ordered Ge₀.₂₅Si₀.₇₅ in P3m1, -1.5% biaxial strain in the (0001) plane by GFN1-xTB (tight binding) (remark: without LO-TO splitting) -> highest phonon wavenumber at q = 0 (without LO–TO splitting) 466 cm^-1; vs observed: Ge0.25Si0.75 (diamond-type random alloy, Fd-3m): highest zone-centre phonon = 502 cm⁻¹ (film, 300 K, Raman scattering)
Ca2AuN in Fm-3m, at 7.5 GPa by DFT-r2SCAN -> V/N 17.3 Å³ per atom; vs observed: Ca2AuN (Cmcm) at ambient pressure: volume = 19.89 Å³/atom (diffraction)